La2OSeF2 (R-3m): calculated and measured properties

### Lattice constant c
| source | value | notes |
|---|---|---|
| r²SCAN | 44.63 Å | calculated |
| HSE | 44.6 Å | calculated |
| lab | 44.782 Å | single crystal, single-crystal X-ray diffraction |

### Lattice constant a
| source | value | notes |
|---|---|---|
| HSE | 4.146 Å | calculated |
| r²SCAN | 4.154 Å | calculated |
| lab | 4.181 Å | single crystal, single-crystal X-ray diffraction |